Computed values

crystal & symmetry & case & theory & remark & result & measured \\
\hline
rhombohedral CuInSe2 & R-3m & biaxially strained by +1.5% in the (0001) plane & HSE06 & - & mean atomic volume 21 Å3/atom & unstrained CuInSe2 (I-42d): volume = 24.29 Å³/atom (diffraction) \\
trigonal HfI6Ru & P-31m & - & r2SCAN & - & average electron effective mass 1.05 m0 & - \\
cubic Rh7Ti & Fm-3m & biaxially strained by -2% in the (110) plane & PBEsol & - & elastic strain energy 21.18 meV/atom; mean in-plane stress σ∥ (positive = tensile) -12.89 GPa & - \\
cubic PbTe4Zn3 & P-43m & - & PBEsol & - & elastic stiffness constant C11 51.38 GPa; elastic stiffness constant C12 36.48 GPa; elastic stiffness constant C44 -0.81 GPa & - \\
triclinic C10H8BrNO2S & P-1 & - & r2SCAN & doubtful & mh* (harmonic average over directions) 2.973 m0 & - \\
fct FePt & - & biaxially strained by +0.8% in the (001) plane & MEAM (force field) & not the ground state & elastic strain energy 1.017 meV/atom; mean in-plane stress σ∥ (positive = tensile) 1.480 GPa & - \\
willemite-II N4Si3 & - & biaxially strained by +0.5% in the (001) plane & PBEsol & - & elastic strain energy 0.495 meV/atom; mean in-plane stress σ∥ (positive = tensile) 1.781 GPa & - \\
rhombohedral InMn2Pd4Sn & R-3m & FM state & PBEsol & - & total magnetic moment per atom 1.0 μB/atom & - \\
orthorhombic CuIn2MnS4 & Pmm2 & - & r2SCAN & doubtful: it includes the strain energy of another functional's geometry & energy relative to the I-42m ordering 3.824 meV/atom & - \\
LuScNb2Si2 & Ima2 & - & HSE06 & doubtful: it includes the strain energy of another functional's geometry & enthalpy of formation -0.7 eV atom⁻¹ & - \\
CoCu3Ni3 & Imm2 & - & PET-OMat-S (machine-learned potential) & - & enthalpy of formation 0.0 eV atom⁻¹ & - \\
tetragonal CdPd2Pt5 & I4/mmm & - & MACE-MPA-0 (machine-learned potential) & - & mean atomic volume 16 Å3/atom & - \\
monoclinic C4H7BrClNS2 & Cc & external pressure of 1 GPa & r2SCAN+D3(BJ) & - & computed smallest direct gap 2.505 eV & - \\
monoclinic Ag4SSe3Te4Y4 & Pm & - & HSE06 & - & enthalpy of formation -1.3 eV atom⁻¹ & - \\
La2Ni4InSi3 & P-4m2 & - & HSE06 & doubtful: it includes the strain energy of another functional's geometry & enthalpy of formation -0.7 eV atom⁻¹ & - \\
monoclinic O7Sn2Ta2 & C2/m & - & PBEsol & - & mh* (harmonic average over directions) 0.887 m0 & - \\
CaIn2Sb & P4/mmm & on the lattice of CaIn2Bi & WC & doubtful & ⟨vF⟩ 7.146 10⁵ m/s & - \\
PbCd2SeTe2 & P3m1 & - & HSE06 & - & computed smallest direct gap 1.095 eV; mh* (harmonic average over directions) 0.361 m0 & - \\
monoclinic N2NbTa & Cm & external pressure of 12 GPa & r2SCAN & - & distance from N to its farthest first-shell neighbor 2.108 angstrom; relative volume variation -4.457 % & - \\
trigonal AsGa2In4P5 & P3m1 & - & GFN1-xTB (tight binding) & - & mean atomic volume 25 Å3/atom & - \\
Mn2Fe3Co3 & R-3m & - & MEAM (force field) & - & Hill shear modulus 55.73 GPa; E_VRH 151.3 GPa; elastic stiffness constant C11 273.2 GPa; elastic stiffness constant C12 135.8 GPa; elastic stiffness constant C13 123.3 GPa; elastic stiffness constant C33 278.4 GPa & - \\
hexagonal Bi2FeZr6 & P-62m & - & r2SCAN & - & enthalpy of formation -0.3 eV atom⁻¹ & - \\
hexagonal AsHfSbZr & P-6m2 & - & AM05 & - & average DOS within approximately ±0.4 eV of the Fermi level 0.294 states/eV per atom & - \\
tetragonal S2TeY2 & I4/mmm & - & r2SCAN & - & mean atomic volume 27 Å3/atom & - \\